Task: estimate the WC result for N_{Se} in LaAgSeTe [R-3m, rhombohedral] (1 out of 8).
Answer: calculated largest gap near EF 1.526 eV and calculated highest occupied to lowest unoccupied eigenvalue gap 0.000 eV

Measurements on undoped SiO2 (quartz, P3121) find a band gap of 9.0 eV (approximate).
Q: What does r2SCAN0 give for Ga_{Si} in silicon dioxide [R-3, rhombohedral] (doped with 16.7% gallium)?
A: The calculated largest gap near EF is 4.746 eV, the calculated highest occupied to lowest unoccupied eigenvalue gap is 3.270 eV, the net spin magnetization integrated over the cell is 1 Bohr magnetons and the maximum site-projected spin moment is 0.436 Bohr magnetons.

Q: What does rVV10 give for neutral v_{Cu} in Cu2MoSe4 [I-42m, tetragonal] (35-site supercell)?
A: The calculated largest gap near EF is 0.756 eV and the calculated highest occupied to lowest unoccupied eigenvalue gap is 0.000 eV.

Q: What does HSE give for I_{Te} in Be2CuGaTe4 [I-42m, tetragonal] (1 out of 16)?
A: The calculated largest gap near EF is 1.186 eV and the calculated highest occupied to lowest unoccupied eigenvalue gap is 0.000 eV.

Task: estimate the HISS+SOC result for TlSe-type InGaTe2.
Answer: calculated largest gap near EF 0.284 eV and calculated highest occupied to lowest unoccupied eigenvalue gap 0.284 eV

Task: estimate the DD-RSH-CAM result for InGa3TeSe3 [P3m1, trigonal].
Answer: calculated largest gap near EF 1.441 eV and calculated highest occupied to lowest unoccupied eigenvalue gap 1.441 eV

When undoped AgInTe2 (I-42d) is measured, the band gap is 1.04 eV.
Q: What does HSE give for Pb_{In} in silver indium ditelluride [Pna21, orthorhombic] (1 out of 8)?
A: The calculated largest gap near EF is 0.448 eV, the calculated highest occupied to lowest unoccupied eigenvalue gap is 0.248 eV, the net spin magnetization integrated over the cell is 1 Bohr magnetons and the maximum site-projected spin moment is 0.143 Bohr magnetons.

Q: What does r2SCAN+rVV10 give for Ba2ScAsO6 [Fm-3m, cubic]?
A: The calculated largest gap near EF is 3.503 eV and the calculated highest occupied to lowest unoccupied eigenvalue gap is 3.503 eV.

Task: estimate the HSE result for neutral v_{Sr} in SrZnC2N4 [P21/m, monoclinic] (32-site supercell) (remark: doubtful).
Answer: calculated largest gap near EF 3.704 eV and net spin magnetization integrated over the cell 2 Bohr magnetons

Q: What does TASK give for As_{Te} (next to 3 Ge) in Ge2Bi2S2Te3 [R3m, rhombohedral] (doped with 8.33% arsenic)?
A: The calculated largest gap near EF is 0.700 eV and the calculated highest occupied to lowest unoccupied eigenvalue gap is 0.000 eV.

Task: estimate the GW (G₀W₀@r2SCAN) result for neutral Pb_{Cd} (next to 6 Te) in Pb6Cd2SeTe7 [Pm, monoclinic] (32-site supercell).
Answer: calculated largest gap near EF 1.032 eV and calculated highest occupied to lowest unoccupied eigenvalue gap 1.032 eV

In the lab, GeBi4Te7 (P-3m1) shows a band gap of 0.17 eV (layered, alternating Bi2Te3 quintuple and GeBi2Te4 septuple layers, PbBi4Te7 type, single crystal, 23 K, ARPES).
Q: What does DFT-LDA give for GeBi4Te7 [P-3m1]?
A: The calculated largest gap near EF is 0.472 eV and the calculated highest occupied to lowest unoccupied eigenvalue gap is 0.472 eV.